Formula & Space group & System & Theory & Remark & Result & measured \\
\hline
Ta2O5 & Cmmm & - & DFT-r2SCAN & without LO-TO splitting & highest optical phonon frequency at Γ 859 cm-1 & - \\
Ge3 Hg4 Se4 Si1 & Cm & - & DFT-HSE06 & - & theoretical band gap 0.00 eV & - \\
Au1 Co4 Ni1 & P4/mmm & - & DFT-HSE06 & - & theoretical band gap 0.00 eV & - \\
Cd2BaP2 & I4/mmm & - & DFT-HSE06 & - & theoretical band gap 0.70 eV & Cd2BaP2 (P-3m1): band gap = 1.51 eV (extrapolated with Varshni's formula, for 0 K, by photoluminescence) \\
Be1 Cd2 Hg1 Se4 & Pmm2 & - & DFT-PBEsol & - & theoretical minimum direct band gap 0.409 eV & - \\
Ca2 Mn1 O6 Zr1 & Fm-3m & on the lattice of Sr2ZrMnO6 & vdW-DF & - & magnetic moment 0.30 Bohr magnetons per atom & - \\
Al2 Lu1 Pd4 Y1 & P-6m2 & - & DFT-PBEsol & - & frequency of the lowest Γ-point optical mode (negative values denote imaginary frequencies) 77.33 cm-1; 300 K lattice-scattering resistivity in the basal plane 12.90 uOhm cm; phonon-limited resistivity along the c axis at 300 K 23.63 uOhm cm; dimensionless electron–phonon coupling λ_el-ph 0.336; electron MFP at 300 K 8.414 nm & - \\
ZnZrO₃ (zinc zirconate) & R3c & - & DFT-PBEsol & - & incompressibility 172 GPa & - \\
As2 Lu1 Na1 O6 & R3 & - & HISS & - & theoretical minimum direct band gap 2.864 eV & - \\
rutile GeO2 & P42/mnm & +5.4% shear strain between [001] and [100] & SOGGA & without LO-TO splitting & highest optical phonon frequency at Γ 825 cm-1 & unstrained GeO2 (rutile, P42/mnm): highest zone-centre phonon = 870 cm⁻¹ (single crystal, B2g, Raman) \\
Mg3ZnSe4 & Cm & - & DFT-HSE06 & - & maximum zone-centre phonon frequency ω_max of the modelled cell 320.7 cm-1 & - \\
Al3 Ni1 Ru2 & P4/mmm & - & DFT-r2SCAN & without LO-TO splitting & highest optical phonon frequency at Γ 366 cm-1 & - \\